Computed values

S₂Se₂Te₂Zr₃ (P3m1, trigonal) was studied in HSE06+D3(BJ), where its theoretical band gap equals 0.00 eV.

Experimentally, MgO3Sn (phase not stated) has an optical gap of 3.38 eV (film, direct allowed, spray-deposited from 1:1 Mg:Sn solution, annealed at 500 C, Tauc plot). MgO₃Sn (R32, rhombohedral) was studied in PBEsol, where its theoretical band gap equals 2.27 eV.

HfZrSe2Te2 (P-3m1) (+0.5% biaxial strain in the (0001) plane) was studied in r²SCAN+rVV10, where its theoretical band gap equals 0.00 eV.

Within HSE12s, I₂O₆RbTl (Pm, monoclinic) is found to have a theoretical band gap of 4.23 eV.

Within vdW-DF-C09, Au₂ScSi₂ (I4/mmm, tetragonal) is found to have a theoretical band gap of 0.00 eV.

Measurements on SnS2 (CdI2 type, P-3m1) find a band gap of 2.21 eV (single crystal, 300 K, indirect, allowed transitions, optical absorption). SnS2 (R-3m) was studied in r2SCAN, where its theoretical band gap equals 1.41 eV.

BrHSTi (R3m, rhombohedral) was studied in HSE06+D3, where its theoretical band gap equals 1.91 eV.

AsPtS (Pmn2₁, orthorhombic) was studied in LDA, where its theoretical band gap equals 0.00 eV.

Within optB86b-vdW, BiNb₂O₈Sb (Cm, monoclinic) is found to have a theoretical band gap of 2.10 eV.

Within DD-r²SCANH, Cl₆SnZr (R3̄, rhombohedral) (uniaxial strain ε = -0.8% along [0001]) is found to have a theoretical band gap of 4.08 eV.

Cd₂GaLiTe₄ (I4̄2m, tetragonal) was studied in HSE06, where its theoretical band gap equals 2.08 eV.

Within PBE0+SOC, Ag₂AlGaSe₄ (I4̄2m, tetragonal) is found to have a theoretical band gap of 1.87 eV.

Within HSE06, Zr4CuPd3Al4 (P2/m) is found to have a theoretical band gap of 0.00 eV.

Within r²SCAN-L, AgMgO₆Se₂ (C2/m, monoclinic) (under uniaxial strain of +2.4% in the [100] direction, other dimensions fixed) is found to have a theoretical band gap of 0.00 eV.

BaBiMoO₆ (P312, trigonal) (lattice parameters set to BaMoSbO₆ values) was studied in HSE06, where its theoretical band gap equals 0.00 eV.

Within ωB97X, Al₂NP (Pmc2₁, orthorhombic) ((010)-plane biaxial strain: -2%) is found to have a theoretical band gap of 6.16 eV.

Within evGW@r²SCAN, BaTiF6 (R-3m) (+1.2% uniaxial strain along [11-20]) is found to have a theoretical band gap of 10.80 eV.

Within HSE06, MgLaNi2Sb2 (P-3m1) (on the lattice of MgLaNi2As2) is found to have a theoretical band gap of 0.00 eV.

Br₃Cl₃Rb₂Te (Cm, monoclinic) was studied in HSE12, where its theoretical band gap equals 3.27 eV.

Within rev-vdW-DF2, Ta2PtAl3 (P63/mmc) is found to have a theoretical band gap of 0.00 eV.

Within HSE06, ZnHgIn2F10 (P-1) is found to have a theoretical band gap of 4.16 eV.

Fr2MoOI5 (I4mm) (-1.5% uniaxial strain along [110]) was studied in HSE06 (remark: not the ground state), where its theoretical band gap equals 1.65 eV.

Within r²SCAN+rVV10, Bi₂IrLiO₆ (R3, rhombohedral) is found to have a theoretical band gap of 0.00 eV.

Al₃NP₂ (Imm2, orthorhombic) (at p = 15 GPa) was studied in HSE06, where its theoretical band gap equals 0.64 eV.

Hg₂Se₄TeZn₃ (R3m, rhombohedral) was studied in HSE06, where its theoretical band gap equals 0.66 eV.

Ga₅IrZr (P4/mmm, tetragonal) was studied in BEEF-vdW, where its theoretical band gap equals 0.00 eV.

Within evGW0@r²SCAN, AlNaS₂ (R3̄m, rhombohedral) is found to have a theoretical band gap of 4.38 eV.

Within HSE06, CCu₂V₂ (R3̄m, rhombohedral) is found to have a theoretical band gap of 0.00 eV.

C₂CsKPd (P3m1, trigonal) was studied in PBEsol, where its theoretical band gap equals 1.60 eV.

Hf₂PdSi₂ (Immm, orthorhombic) was studied in r2SCAN, where its theoretical band gap equals 0.00 eV.

Experimentally, BiBrSe (Pnma) has a band gap of 1.5 eV (experimental value quoted from Springer Materials). Within r²SCAN50, BiBrSe (P6₃mc, hexagonal) is found to have a theoretical band gap of 3.79 eV.

GeO₈Si₃ (Pmmm, orthorhombic) was studied in HSE06, where its theoretical band gap equals 6.22 eV.